First-principles data

With r²SCAN, we obtain for SnLi₂S₂Cl₂ (space group R3̄m) a calculated direct band gap of 2.10 eV.
With HSE06, we obtain for ordered W₀.₅Mo₀.₅O₃ (space group R3) a calculated direct band gap of 3.31 eV.
Calculations on CuRb₃O₂F₂ (space group Cmcm) with HSE06 yield a calculated direct band gap of 3.41 eV and a calculated band gap including spin-orbit coupling of 3.15 eV.
With HSE06, we obtain for SnS (space group P4₁2₁2) a calculated direct band gap of 1.48 eV. Experimentally, SnS (orthorhombic, Pnma) has a smallest direct gap of 1.3 eV (bulk).
Calculations on HgSi₁₈C₁₈ (space group P3m1) with HSE06 yield a calculated direct band gap of 1.09 eV.
With HSE06, we obtain for CdCu₂GeTeSe₃ (space group Cm) a calculated direct band gap of 0.79 eV and a calculated band gap including spin-orbit coupling of 0.67 eV.
With HSE06, we obtain for GeRuO4 (space group Cmmm) a calculated direct band gap of 1.93 eV.
Calculations on ordered Mg₀.₂₅Cd₀.₇₅SiAs₂ (space group P1) with HSEsol yield a calculated direct band gap of 1.83 eV, a calculated band gap including spin-orbit coupling of 1.76 eV, a density of 4.78 g/cm3 and an energy above the convex hull of competing phases of 3 meV atom⁻¹.
With HSE06, we obtain for Tl₂TeCl₆ (space group Fm3̄m) a calculated direct band gap of 3.36 eV.
Calculations on Bi₄Pb₇Se₁₃ (space group C2/m) with HSE06 yield a calculated direct band gap of 0.95 eV. Experiment gives Bi4Pb7Se13 (C2/m) a band gap of 0.29 eV (monoclinic).
With HSE06, we obtain for BiLiSe₂ (space group R3̄m) a calculated direct band gap of 1.57 eV, a density of 6.46 g/cm3 and an energy above the convex hull of competing phases of -7 meV atom⁻¹.
With HSE06, we obtain for WSb₂O₆ (space group Pc) a calculated direct band gap of 3.05 eV, a calculated band gap including spin-orbit coupling of 2.93 eV, a density of 6.67 g/cm3 and an energy above the convex hull of competing phases of -4 meV atom⁻¹. In experiments on WSb2O6 (tungstibite, P21212), the density is 6.9 g/cm³ (single crystal). In experiments on WSb2O6 (P-1), the band gap is 2.38 eV (nanostructure, UV-vis absorption edge of a suspension) and the band gap is 2.42 eV (nanostructure, UV-vis absorption edge of a suspension).
Calculations on ordered CdTe₀.₅S₀.₅ (space group P4̄m2) with HSE06 yield a calculated direct band gap of 1.35 eV.
Calculations on AlTlO₂ (space group R32) with HSE06 yield a calculated direct band gap of 3.71 eV and a calculated band gap including spin-orbit coupling of 3.07 eV.
With HSEsol, we obtain for Be₃HgTe₄ (space group I4̄2m) a calculated direct band gap of 2.32 eV, a calculated band gap including spin-orbit coupling of 1.58 eV, a density of 6.26 g/cm3 and an energy above the convex hull of competing phases of 33 meV atom⁻¹.
Calculations on Ca3Sb2 (space group P-3m1) with HSE06 yield a calculated direct band gap of 2.01 eV, a density of 3.54 g/cm3 and an energy above the convex hull of competing phases of 21 meV atom⁻¹.
Calculations on c-Zr₃N₄ with HSE06 yield a calculated direct band gap of 1.56 eV and a calculated band gap including spin-orbit coupling of 1.53 eV. Experiment gives it a band gap of 1.6 eV (cubic (c-Zr3N4)) and a band gap of 1.6 eV (cubic Th3P4 type, direct; spectroscopy combined with theory, soft X-ray spectroscopy).
With HSE06, we obtain for Ga₂BeO₄ (space group I4̄2d) a calculated direct band gap of 4.76 eV and a calculated band gap including spin-orbit coupling of 4.76 eV.
Calculations on Al₂CuCo₄Nb₅Ge₃ (space group I4̄m2) with HSE06 yield a calculated direct band gap of 0.31 eV.
Calculations on AuSrBaAs (space group F4̄3m) with HSE06 yield a calculated direct band gap of 1.25 eV.
With HSE06, we obtain for Mg₄P₆ON₁₂ (space group I4̄3m) a calculated direct band gap of 5.56 eV.
Calculations on Sn₂Hf₃Al₂Ga₂O₁₆ (space group C2/m) with GGA-PBEsol yield a calculated direct band gap of 2.98 eV and a calculated band gap including spin-orbit coupling of 2.98 eV.
Calculations on BiCs₂Sb (space group P2₁2₁2₁) with HSE06 yield a calculated direct band gap of 0.95 eV and a calculated band gap including spin-orbit coupling of 0.70 eV.
With HSE06, we obtain for AuScS2 (space group R-3m) a calculated direct band gap of 3.00 eV and a calculated band gap including spin-orbit coupling of 1.93 eV.